SrZrO3 (strontium zirconate) (space group Imma), -0.8% biaxial strain parallel to (001)
functional: PET-OMat-S+D3(BJ) (machine-learned potential)
cell volume per atom: 13.8 Å³ per atom
expt.: unstrained SrZrO3 (Pnma): volume = 13.79 Å³/atom (diffraction)

sodium cobalt niobium oxide (Na2Co2Nb4O13) (space group C2/m)
functional: PBE+U
enthalpy of formation: -2.60 eV atom⁻¹

ZrTiSnSe6, sheet, +2.4% biaxial strain in its plane
functional: hybrid DFT (HSE06)
IP: 6.40 eV

Zr-Co compound ZrCo2 (space group Fd-3m), +0.5% biaxial strain parallel to (001)
functional: DFT (PBEsol)
D(E) averaged from about 0.2 eV below to about 0.2 eV above E_F: 1.254 states/eV per atom
E_strain: 0.598 meV atom⁻¹
average in-plane stress (tensile positive): 1.577 GPa

hafnium tin oxide (Hf3SnO8) (space group P-43m)
functional: DFT (PBE)
cell volume per atom: 11.2 Å³ per atom

BiSi2NbO8 (space group I-4m2), +1.5% axial strain in the [001] direction
functional: hybrid DFT (HSE06)
calculated lowest direct band-gap energy E_dir: 1.991 eV

strontium thallium chromium fluoride (SrTlCr2F11) (space group I4/m)
functional: PBE+U
net spin moment: 0.40 Bohr magnetons per atom

Cr-Fe-Ni compound Cr6FeNi (space group Pm-3)
functional: SevenNet-l3i5 (machine-learned potential)
polycrystalline shear modulus in the Voigt-Reuss-Hill approximation: 68.18 GPa
Young's modulus (Voigt–Reuss–Hill average): 186.6 GPa
elastic constant C11: 346.9 GPa
elastic constant C12: 181.3 GPa
elastic constant C44: 59.86 GPa
Hill-averaged Poisson ratio: 0.368